* Pd8SiSe15O40 (#1): HSE06+D3 calculated energy gap 2.70 eV
* samarium scandium oxide (SmScO3) (#62): HSE06 (remark: 4f levels left out) calculated energy gap 6.24 eV; vs lab value: SmScO3 (Pnma): band gap 5.55 eV (film, ellipsometry)
* cobalt tantalum sulfide (Co2Ta9S6) (#189): r2SCAN+rVV10 calculated energy gap 0.00 eV
* BaSi3O4 (#190): HSE06 calculated energy gap 2.20 eV